| Compound | Symmetry | Case | Method | Remark | Result | measured |
|---|---|---|---|---|---|---|
| Mg$_4$AsTe$_2$I | No. 121 | - | r2SCAN+rVV10 | - | formation energy -0.91 eV per atom | - |
| Sc5Pt26Te10 | P2/m | - | DFT (r2SCAN) | - | volume 22.3 Å³ per atom | - |
| NaMn$_5$Ir$_4$As | No. 129 | - | DFT (r2SCAN) | - | volume 15.1 Å³ per atom | - |
| Cs$_2$PtTe$_2$ | No. 12 | - | hybrid DFT (HSE06) | - | computed least direct gap 2.35 eV; computed band gap with spin-orbit coupling 1.74 eV | - |
| Y$_2$Zn$_3$ | No. 63 | - | DFT (r2SCAN) | the magnetic order is undecided | magnetic moment 0.08 μB per atom | - |
| Dy$_5$Lu$_3$Os$_2$Al$_2$ | No. 216 | - | DFT (r2SCAN) | - | bulk modulus 72 GPa | - |
| ordered LiGa$_{0.5}$Al$_{0.5}$O$_2$ | No. 10 | neutral Ga monovacancy, Ga-rich regime | DFT (r2SCAN) | - | formation energy 9.31 eV | - |
| RhVO$_4$ | No. 13 | - | r2SCAN+U | - | formation energy -1.75 eV per atom | - |
| Ti2W2N5 | P-3m1 | - | DFT (r2SCAN) | - | density 9.42 g/cm³; energy above competing phases 245 meV/atom; cohesive energy 6.40 eV/atom; states at Fermi level 0.35 per eV per atom | - |
| PtGeSbS$_4$Cl$_3$ | No. 2 | Ga replacing Ge | the study of a defect (r2SCAN+rVV10, along one configuration coordinate) | - | room-temperature width of the acceptor's emission band 0.39 eV; defect's Huang-Rhys factor 18.1 | - |
| Ni$_9$CuZn$_8$TlTe$_2$ | No. 119 | - | DFT (r2SCAN) | - | computed band gap 0.00 eV | - |
| Tl$_2$Sc$_6$Sb$_3$Te$_6$ | No. 162 | - | DFT (r2SCAN) | - | density 5.75 g/cm³; energy above competing phases 24 meV/atom; cohesive energy 4.04 eV/atom; states at Fermi level 0.16 per eV per atom | - |
| Cd(OH)F | No. 164 | (0001) surface | band alignment in G0W0 (on r2SCAN's bands) | - | ionisation energy by G0W0 9.85 eV; electron affinity by G0W0 at the most stable face 4.95 eV | - |
| BiSc7In8F48 | R-3 | - | r2SCAN0 | - | density 3.79 g/cm³; energy above competing phases 11 meV/atom | - |
| normal spinel MgAl$_2$O$_4$ | - | - | hybrid DFT (HSE06) | - | volume 9.4 Å³ per atom | volume 9.42 Å³/atom (diffraction) |
| LiYH$_4$ | No. 88 | - | an estimate of Ce³⁺'s light (r2SCAN+U ΔSCF and a learned potential's force constants) | in a strongly distorted host | estimated Stokes shift of Ce³⁺ 0.50 eV; estimated width of each of Ce³⁺'s two emission bands at 300 K 397 meV | - |
| SrY$_2$ZrN$_4$ | No. 65 | - | DFT (r2SCAN) | - | density 5.86 g/cm³; energy above competing phases 17 meV/atom; cohesive energy 6.10 eV/atom | - |
| LaPdGa6 | P4/mmm | (101) surface | DFT (r2SCAN) | - | surface energy 1.05 J/m² | - |
| CdInAlGeP$_4$ | No. 7 | Si replacing Al | derived from HSE06, and from the study of a defect (r2SCAN, against HSE06's band edges) | - | formation energy of the ionised donor at the conduction-band bottom 1.36 eV | - |
| Cs$_3$Mo$_5$RuSb$_3$Se$_3$ | No. 38 | - | r2SCAN+rVV10 | - | bulk modulus 29 GPa | - |
| Ba$_7$Sr$_6$Hg(O$_2$)$_{14}$ | No. 2 | - | hybrid DFT (HSE06) | - | computed band gap 3.15 eV | - |
| TiVZnC | No. 186 | - | DFT (r2SCAN) | - | density 5.76 g/cm³; energy above competing phases 66 meV/atom; cohesive energy 5.12 eV/atom; states at Fermi level 0.71 per eV per atom | - |
| chalcopyrite ZnGeAs$_2$ | - | Te replacing As | a hydrogen-like model (on r2SCAN's band mass) | a hydrogen-like estimate | defect's deepest level by HSE06, from the nearer band edge 0.00 eV; Te's donor level below the conduction-band bottom, by HSE06 0.00 eV | - |
| ordered Bi$_2$Te$_{0.5}$Se$_{2.5}$ | No. 10 | - | r2SCAN+rVV10 | - | volume 30.0 Å³ per atom | - |
| Cs2GaTaSe4S | C2 | - | r2SCANh | - | formation energy -1.23 eV per atom | - |
| SnGeSi2 | I-42d | (100) surface | DFT (r2SCAN) | - | surface energy 1.06 J/m² | - |
| NbSe$_2$S$_2$ | No. 12 | - | DFT (r2SCAN) | - | density 3.95 g/cm³; energy above competing phases 47 meV/atom; cohesive energy 4.16 eV/atom | - |
| ZrMnAl | No. 63 | - | r2SCAN, from the Fermi surface | - | mean plasma frequency 1.50 eV | - |
| Ba$_5$In$_3$HfTa$_3$O$_{18}$ | No. 156 | - | DFT (r2SCAN) | - | volume 14.8 Å³ per atom | - |
| RbNa2Bi3Te3S3 | C2/m | - | r2SCAN+rVV10 | - | volume 31.8 Å³ per atom | - |
| Zr3Ru4Bi | P4/mmm | (001) surface | r2SCAN+rVV10 | - | surface energy 1.93 J/m² | - |
| KRh2Sb2 | P4/nmm | - | r2SCAN+rVV10 | - | formation energy -0.42 eV per atom | - |